When AlInGa₂S₄Se₂ (#1) is calculated with vdW-DF2 (remark: doubtful: the gap is so narrow that the bands may be inverted), the electron effective mass is 0.18 electron masses.

We ran DFT-LDA on chalcopyrite AgTlSe₂ (#122) and found that its lowest optical phonon at the zone centre (negative if imaginary) is 28.64 cm⁻¹.

When Mg₂HgZnSe₄ (#121) is calculated with HSE06 hybrid DFT, the lowest optical phonon at the zone centre (negative if imaginary) is 43.81 cm⁻¹.

We ran DFT-LDA on W2IrPt (P4/mmm) and found that its bulk modulus is 365 GPa.

We ran DFT (PBEsol) on Hf2ZrN (C2) and found that its density of states within about 0.4 eV of the Fermi level is 0.615 states/eV per atom, its shear modulus (Hill average) is 76.56 GPa, its Young's modulus (Hill average) is 197.4 GPa, its highest zone-centre vibration of the computed cell is 528.6 cm⁻¹, its energy of mixing from Hf3N and Zr3N in the P6322 structure is 1.115 meV/atom and its Poisson's ratio (Hill average) is 0.289.

We ran HSE06 hybrid DFT on BaHfN2O8 (C2/m) and found that its calculated smallest direct gap is 5.197 eV.

We ran SevenNet-l3i5 (machine-learned potential) on LiZnSO₄F (#15) and found that its lowest optical phonon at the zone centre (negative if imaginary) is -128.6 cm⁻¹.

When KSnBrI2 (P21/m) is calculated with optB88-vdW, the bulk modulus is 14 GPa.

When Ba4Ca4GaSn3 (P1) is calculated with PET-OMAD-S (machine-learned potential), the shear modulus (Hill average) is 13.96 GPa, the Young's modulus (Hill average) is 34.40 GPa, the highest zone-centre vibration of the computed cell is 167.9 cm⁻¹, the energy of mixing from BaCaGa and BaCaSn in the C2/m structure is 0.106 meV/atom, the Poisson's ratio (Hill average) is 0.232 and the longitudinal speed of sound in a polycrystal is 3.051 km/s.

We ran HISS on Y6BiO12 (R-3) and found that its volume is 14 Å³ per atom.

We ran DFT (PBEsol) on HgGaAlTeS₂Se (#1) and found that its volume is 25 Å³ per atom.

When Ga₂SeTe₂ (#9) (-0.5% biaxial strain in the (010) plane) is calculated with r2SCAN meta-GGA, the calculated smallest direct gap is 1.520 eV. As measured, unstrained Ga2SeTe2 (defect zincblende, vacancies without long-range order, F-43m) has a band gap of 1.27 eV (optical transmission and reflectance).